Simulation summary

- zinc-blende CdS (F4̄3m), uniaxial strain ε = +2% along [111]: MS2 average volume per atom 25.6 Å3/atom [expt.: unstrained CdS (F-43m): volume = 24.81 Å³/atom (diffraction)]
- Al₂GaSb₃ (P3m1): LDA+SOC theoretical band gap E_g 0.16 eV
- TaV2RuCN3 (P3m1): PET-OMAD-S (machine-learned potential) elastic stiffness constant C44 186.5 GPa
- Ti3Co2Al2 (C2/m), +0.75% biaxial strain in the (001) plane: MACE-MPA-0 (machine-learned potential) strain-induced change in total energy 0.876 meV atom⁻¹, average in-plane normal stress (+ tensile, − compressive) 1.302 GPa
- VNbO₅ (Cm), +3% equibiaxial strain in (001), other strain components zero: GGA-PBEsol (remark: doubtful) average electron effective mass 3.32 m_0
- TiScN₂ (P4/mmm): RPBE average volume per atom 10.7 Å3/atom
- Nb2V2CN3 (Imm2), +3% uniaxial strain along [001]: PET-MAD-S 1.6 (machine-learned potential) average volume per atom 10.1 Å3/atom
- PtFeLu (Imma): r²SCAN (remark: doubtful: it includes the strain energy of another functional's geometry) ΔH_f -0.81 eV/atom
- Sc (Im-3m): GGA-PBE volumetric mass density 3.012 g cm⁻³, average nearest-neighbour interatomic distance 3.181 angstrom, lattice parameter a 3.673 angstrom, mean distance between the scandium site and the 8 closest atoms 3.181 angstrom [expt.: a = 3.752 Å (β, bcc, 1623 K); Sc (α, P63/mmc): density = 2.99 g/cm³ (293 K)]
- MgSnSi₂O₆ (C2/c): r²SCAN volumetric mass density 3.712 g cm⁻³, average nearest-neighbour interatomic distance 1.704 angstrom, lattice parameter a 10.70 angstrom, b lattice parameter 9.620 angstrom, c lattice constant 5.437 angstrom, lattice parameter β (conventional cell) 109.4 °
- Ti₂SrBaO₆ (P4mm), uniaxial strain ε = +2.4% along [100]: RPBE strain-induced change in total energy 4.045 meV atom⁻¹, axial stress under uniaxial loading (tensile positive) 4.075 GPa
- HfYC₄ (Pmmm), (001)-plane biaxial strain: -1%: PET-OMat-S (machine-learned potential) average volume per atom 10.3 Å3/atom